DFT results

Sr2NiO2ClI (I4mm)
functional: OFR2
magnetic moment: 0.16 μB/atom

Na2AlH5 (P4/mmm), +3.6% biaxial strain in the (110) plane
functional: HSE06 hybrid DFT
volume: 12.6 Å³/atom

AuAg6 (R-3m), at 10 GPa
functional: GFN1-xTB (tight binding)
volume: 17.8 Å³/atom

NbAs2 (C2/m)
functional: DFT (PBEsol)
volume: 17.7 Å³/atom
lab value: volume 18.01 Å³/atom (295 K, diffraction)